Simulation summary

Task: estimate the r2SCAN meta-GGA result for GaLiSe2 (Fdd2).
Answer: computed band gap 2.48 eV
When GaLiSe2 (Pna21) is measured, the band gap is 3.66 eV (at 80 K, from the optical absorption edge, on a single crystal).

Q: What does DFT (PBE) give for CdPb5Te6 (C2/m)?
A: The computed smallest direct gap is 0.954 eV.

Q: What does DFT (PBE) give for LaSrRbTeO6 (F-43m) (remark: doubtful)?
A: The hole mass (harmonic mean over directions) is 1.984 m_e.

Task: estimate the PET-MAD-S 1.6 (machine-learned potential) result for VNbTaN3 (P-6).
Answer: elastic constant C44 160.3 GPa, Poisson's ratio (Hill average) 0.249, longitudinal speed of sound in a polycrystal 7.079 km/s, transverse speed of sound in a polycrystal 4.091 km/s and elastic Debye temperature 612.5 K

Q: What does AM05 give for Mg3PAs (Cmme)?
A: The energy of formation is -0.38 eV/atom.

Task: estimate the DFT (PBE) result for GaIn2P2As (Imm2) ((001) in-plane biaxial strain of +0.75%).
Answer: volume 25.7 Å³/atom

Q: What does DFT (PBE) give for Mg3CdZn2O6 (Cm) (+2% biaxial strain in the (001) plane)?
A: The lattice constant a is 12.40 Å, the lattice constant b is 3.413 Å, the lattice constant c is 7.749 Å, the density is 4.316 g/cm³, the mean distance to the nearest neighbour is 2.019 Å and the shortest distance from O to its first shell of neighbours is 1.969 Å.

Task: estimate the MACE-MPA-0 (machine-learned potential) result for LiPb2O6I (Fm-3m).
Answer: longitudinal speed of sound in a polycrystal 3.782 km/s, transverse speed of sound in a polycrystal 1.667 km/s and elastic Debye temperature 236.6 K

Task: estimate the r2SCAN meta-GGA result for InV2C (P63/mmc) ((0001) in-plane biaxial strain of -1.5%).
Answer: density of states within about 0.2 eV of the Fermi level 0.616 states/eV per atom, energy relative to the unstrained cell 6.460 meV/atom and mean in-plane stress, positive in tension -5.325 GPa

Task: estimate the PBE0 result for BaSrTi2O6 (P4/mmm) (+1% uniaxial strain along [001]).
Answer: computed smallest direct gap 4.207 eV
In the lab, BaSrTi2O6 (alloy, Pm-3m) shows a smallest direct gap of 3.96 eV (film, optical transmittance).

Task: estimate the DFT (PBEsol) result for HfTiCN (R3m) ([0001] axis strained by +3%, remaining dimensions unchanged).
Answer: density of states within about 0.2 eV of the Fermi level 0.310 states/eV per atom, mean Fermi velocity 6.540 10⁵ m/s, energy relative to the unstrained cell 14.69 meV/atom and uniaxial stress, positive in tension 14.22 GPa

Q: What does DFT (PBE) give for Ni2MnIn (Fm-3m)?
A: The net moment is 1.06 μB/atom.
Experimentally, it has a saturation moment per atom of 1.1 μB.